Simulation summary

Within MACE-MPA-0 (machine-learned potential), Ge1 Hf1 O6 Zn2 [R3] is found to have an elastic stiffness constant C44 of 84.43 GPa.
Cl1 Na1 Si1 Sr2 [P4mm] was studied in PET-MAD-S 1.6 (machine-learned potential), where its elastic stiffness constant C44 equals 3.45 GPa and its Poisson's ratio (Voigt–Reuss–Hill average) equals 0.254.
Hf3Cr2Al3 [P63/mcm] was studied in MACE-MPA-0 (machine-learned potential), where its elastic stiffness constant C44 equals 56.72 GPa, its Poisson's ratio (Voigt–Reuss–Hill average) equals 0.298, its longitudinal sound speed in the polycrystalline material equals 4.736 km/s, its polycrystalline transverse sound velocity equals 2.539 km/s and its θD from the mean sound velocity equals 328.9 K.
Ga4 N1 P3 [R3m] was studied in PET-MAD-S 1.6 (machine-learned potential), where its elastic stiffness constant C44 equals 51.40 GPa.
Within MACE-MPA-0 (machine-learned potential), Ge1 Mg2 O6 Sn1 [R3] is found to have an elastic stiffness constant C44 of 97.08 GPa, a Poisson's ratio (Voigt–Reuss–Hill average) of 0.265, a longitudinal sound speed in the polycrystalline material of 7.615 km/s, a polycrystalline transverse sound velocity of 4.305 km/s and a θD from the mean sound velocity of 647.1 K.
Within GFN1-xTB (tight binding), ordered GaP0.8As0.2 [R3m] is found to have an elastic stiffness constant C44 of 33.28 GPa.
Within PBEsol, niobium(IV) carbide [Fm-3m] (lattice parameters set to VC values) is found to have an elastic stiffness constant C44 of 216.5 GPa, a Poisson's ratio (Voigt–Reuss–Hill average) of 0.298, a longitudinal sound speed in the polycrystalline material of 11.10 km/s, a polycrystalline transverse sound velocity of 5.950 km/s and a θD from the mean sound velocity of 960.4 K. Experimentally, unstrained NbC (NaCl type, Fm-3m) has a Debye temperature of 761 K (calorimetric). Experimentally, unstrained NbC (fcc, Fm-3m) has a Poisson's ratio of 0.21.
the lanthanum manganese iron silicide La2MnFeSi2 [P-4m2] was studied in SevenNet-l3i5 (machine-learned potential), where its elastic stiffness constant C44 equals 17.90 GPa.
ordered Ge2.5Sn0.5N4 [R-3m] was studied in SevenNet-l3i5+D3(BJ) (machine-learned potential), where its elastic stiffness constant C44 equals 115.8 GPa.
the Pt-Co-Ni compound PtCoNi6 [P4/mmm] was studied in PET-OMat-S (machine-learned potential), where its elastic stiffness constant C44 equals 123.4 GPa, its Poisson's ratio (Voigt–Reuss–Hill average) equals 0.306, its longitudinal sound speed in the polycrystalline material equals 5.430 km/s, its polycrystalline transverse sound velocity equals 2.873 km/s and its θD from the mean sound velocity equals 424.1 K.
Within SevenNet-l3i5 (machine-learned potential), the Cu-In-Sn compound CuInSn [P3m1] is found to have an elastic stiffness constant C44 of 7.61 GPa, a Poisson's ratio (Voigt–Reuss–Hill average) of 0.453, a longitudinal sound speed in the polycrystalline material of 2.881 km/s, a polycrystalline transverse sound velocity of 0.842 km/s and a θD from the mean sound velocity of 101.4 K.
titanium mononitride was studied in PBE, where its elastic stiffness constant C44 equals 167.9 GPa, its Poisson's ratio (Voigt–Reuss–Hill average) equals 0.225, its longitudinal sound speed in the polycrystalline material equals 9.949 km/s, its polycrystalline transverse sound velocity equals 5.930 km/s and its θD from the mean sound velocity equals 920.1 K. Experimentally, TiN (Fm-3m) has a C44 of 163 GPa (cubic), a Poisson's ratio of 0.22, a longitudinal speed of sound of 9.4 km/s (Brillouin scattering), a transverse speed of sound of 5.72 km/s (Brillouin scattering) and a Debye temperature of 636 K (rock-salt (B1)).